{"compound": "MoS2", "system": "sheet, +2.4% biaxial strain in its plane", "method": "DFT (PBE)", "calculated lowest direct band-gap energy E_dir [eV]": 1.438}
{"compound": "MoWSn2S8", "space_group": "Pmm2", "method": "DFT-LDA", "remark": "doubtful: it includes the strain energy of another functional's geometry", "formation enthalpy [eV per atom]": -0.54}
{"compound": "TaLu3O7", "space_group": "C2221", "method": "DFT (PBEsol)", "volume per atom [Å³ per atom]": 12.7}
{"compound": "La2NP", "space_group": "R-3m", "method": "PET-OMAD-S (machine-learned potential)", "remark": "without LO-TO splitting", "ω_max(Γ) [cm^-1]": 399}
{"compound": "ordered In0.4Ga0.6As", "space_group": "C2", "system": "uniaxial strain ε = -1.2% along [100]", "method": "SevenNet-l3i5 (machine-learned potential)", "volume per atom [Å³ per atom]": 25.9}
{"compound": "Si2CGe", "space_group": "R3m", "system": "biaxial ε_∥ = +0.5%, (0001) plane", "method": "GFN1-xTB (tight binding)", "volume per atom [Å³ per atom]": 16.7}
{"compound": "Al3YN4", "space_group": "Cm", "method": "PET-MAD-S 1.6 (machine-learned potential)", "formation enthalpy [eV per atom]": -1.48}
{"compound": "In6AsSb5", "space_group": "P3m1", "system": "biaxial ε_∥ = +3%, (0001) plane", "method": "DFT (r2SCAN)", "lattice parameter a [Å]": 4.726, "c [Å]": 22.07, "ρ [g/cm³]": 5.340, "mean distance to the closest neighbouring atom [Å]": 2.810, "shortest Sb–X distance (X in the first shell) [Å]": 2.839, "d_max from Sb to its first coordination shell [Å]": 2.874}
{"compound": "Fe3CoB4", "space_group": "C2221", "method": "DFT-LDA", "DOS near E_F (about ±0.4 eV) [states/eV per atom]": 0.702, "spin polarisation in the vicinity of the Fermi level [%]": -59.87, "max. atomic spin moment m_s [Bohr magnetons]": 1.535}
{"compound": "Nb2O5", "space_group": "Pmm2", "method": "DFT (PBEsol)", "remark": "doubtful", "formation enthalpy [eV per atom]": -2.69, "experiment": "Nb2O5 (Ta2O5 type): formation enthalpy = -2.819 eV/atom (298 K)"}
{"compound": "tetragonal barium metatitanate", "method": "DFT (PBEsol)", "lattice parameter a [Å]": 3.968, "c [Å]": 4.070, "ρ [g/cm³]": 6.044, "mean distance to the closest neighbouring atom [Å]": 2.089, "shortest Ti nearest-neighbor distance [Å]": 1.840, "experiment": "a = 3.994, c = 4.038 Å (tetragonal perovskite, 298 K), density = 6 g/cm³ (perovskite, approximate)"}
{"compound": "HfSiC2", "space_group": "P-4m2", "method": "PET-OMat-S (machine-learned potential)", "bulk modulus B [GPa]": 168}
{"compound": "BiCuLi2", "space_group": "Fm-3m", "method": "RPBE", "remark": "without LO-TO splitting", "ω_max(Γ) [cm^-1]": 301}
{"compound": "HfZrO4", "space_group": "P-4m2", "system": "+1.6% biaxial strain in the (110) plane, other dimensions held", "method": "DFT (PBEsol)", "remark": "without LO-TO splitting", "ω_max(Γ) [cm^-1]": 638}
{"compound": "MnP-type platinum monosilicide", "method": "DFT (PBEsol)", "ρ [g/cm³]": 12.39, "mean distance to the closest neighbouring atom [Å]": 2.426, "lattice parameter a [Å]": 5.583, "b-axis length [Å]": 3.608, "c [Å]": 5.941, "mean distance d_avg of the 10 nearest atoms from the Pt site [Å]": 2.669, "experiment": "density = 12.4 g/cm³ (MnP type), a = 5.61, b = 3.6, c = 5.95 Å (powder, X-ray diffraction, on the paper's own axes)"}
{"compound": "Zn2Ca3SrN4", "space_group": "Amm2", "system": "biaxial ε_∥ = -0.75%, (001) plane", "method": "DFT (r2SCAN)", "total energy per atom referenced to zero strain [meV atom⁻¹]": 1.126, "mean in-plane stress σ_∥ (positive = tensile) [GPa]": -1.275}
{"compound": "Ga3Fe3N4Cl4", "space_group": "Imm2", "method": "MACE-MPA-0 (machine-learned potential)", "arithmetic mean of the Voigt and Reuss shear moduli [GPa]": 21.37, "Young's modulus (Voigt–Reuss–Hill average) [GPa]": 58.91, "isotropic Poisson ratio (VRH)": 0.379, "longitudinal wave velocity of the polycrystalline aggregate [km/s]": 4.933, "polycrystalline transverse sound velocity [km/s]": 2.180, "elastic-constant Debye temperature T_D [K]": 296.0}
{"compound": "NiAs-type nickel bismuthide", "system": "uniaxial strain ε = -1% along [0001]", "method": "DFT (PBEsol)", "volume per atom [Å³ per atom]": 18.8}
{"compound": "NaCl-type lithium fluoride", "method": "SCAN", "isotropic Poisson ratio (VRH)": 0.211, "longitudinal wave velocity of the polycrystalline aggregate [km/s]": 7.804, "polycrystalline transverse sound velocity [km/s]": 4.721, "elastic-constant Debye temperature T_D [K]": 782.0, "experiment": "Poisson's ratio = 0.225, longitudinal speed of sound = 7.154 km/s (rock salt, 298 K, adiabatic, Hill average from single-crystal constants, ultrasonic pulse), transverse speed of sound = 4.301 km/s (rock salt, 295 K, adiabatic, Hill average from single-crystal constants, ultrasonic pulse), Debye temperature = 734 K (from elastic constants measured near 0 K)"}
{"compound": "Li2Sb2O3Te3", "space_group": "R3", "system": "uniaxial strain ε = -2% along [0001]", "method": "PET-OMat-S (machine-learned potential)", "volume per atom [Å³ per atom]": 21.3}
{"compound": "TiScY2O6", "space_group": "I4/m", "method": "DFT (PBE)", "ρ [g/cm³]": 5.059, "mean distance to the closest neighbouring atom [Å]": 2.068, "lattice parameter a [Å]": 5.499, "c [Å]": 7.958, "mean distance d_avg of the 8 nearest atoms from the Y site [Å]": 2.567}
{"compound": "Au3CuSn4", "space_group": "P2/m", "system": "+3% uniaxial strain along [001]", "method": "rSCAN", "DOS near E_F (about ±0.2 eV) [states/eV per atom]": 0.330}
{"compound": "gallium monosulfide", "system": "ultrathin sheet", "method": "PBE0@PBE", "calculated band-gap energy [eV]": 3.95}
{"compound": "trigonal tellurium", "space_group": "P3121", "system": "sheared by +2.25% between the [1-100] and [11-20] axes", "method": "DFT-LDA", "total energy per atom referenced to zero strain [meV atom⁻¹]": 1.105, "shear component of the stress tensor [GPa]": 0.500}
{"compound": "wurtzite aluminium nitride", "space_group": "P63mc", "method": "MACE-MPA-0 (machine-learned potential)", "c44 [GPa]": 101.4, "isotropic Poisson ratio (VRH)": 0.246, "H_V (empirical estimate) [GPa]": 16.22, "longitudinal wave velocity of the polycrystalline aggregate [km/s]": 10.00, "polycrystalline transverse sound velocity [km/s]": 5.805, "elastic-constant Debye temperature T_D [K]": 870.9, "experiment": "C44 = 122.9 GPa (wurtzite), Poisson's ratio = 0.25 (ceramic, hot-pressed), Knoop hardness = 1230 kgf/mm² (100 g load), longitudinal speed of sound = 10127 m/s, or 10.127 km/s (wurtzite), transverse speed of sound = 6333 m/s, or 6.333 km/s (wurtzite), Debye temperature = 950 K (hexagonal, from elastic constants, from polycrystalline elastic constants)"}
{"compound": "CuPt-ordered In0.5Ga0.5Sb", "method": "optB86b-vdW", "DOS near E_F (about ±0.2 eV) [states/eV per atom]": 0.019}
{"compound": "NbTaS3Se", "space_group": "P3m1", "system": "biaxial ε_∥ = -0.8%, (0001) plane", "method": "optB88-vdW", "DOS near E_F (about ±0.2 eV) [states/eV per atom]": 0.839}
{"compound": "TaSiCSn", "space_group": "Pmm2", "system": "pressure: 10 GPa", "method": "DFT (r2SCAN)", "DOS near E_F (about ±0.2 eV) [states/eV per atom]": 0.474, "average v_F [10⁵ m/s]": 4.343}
{"compound": "TiMnGa2", "space_group": "Cmmm", "method": "DFT (PBEsol)", "d_max from Ga to its first coordination shell [Å]": 2.768}
{"compound": "Al2NiCo", "space_group": "P4mm", "method": "MACE-MPA-0 (machine-learned potential)", "formation enthalpy [eV per atom]": -0.36}
{"compound": "Zr3GeO8", "space_group": "Cm", "method": "DFT (PBEsol)", "ρ [g/cm³]": 4.923, "mean distance to the closest neighbouring atom [Å]": 1.979, "lattice parameter a [Å]": 11.18, "b-axis length [Å]": 3.934, "c [Å]": 7.795, "conventional-cell β [deg]": 111.0}
{"compound": "LaPt5", "space_group": "P6/mmm", "method": "PET-OMat-S (machine-learned potential)", "formation enthalpy [eV per atom]": -0.79}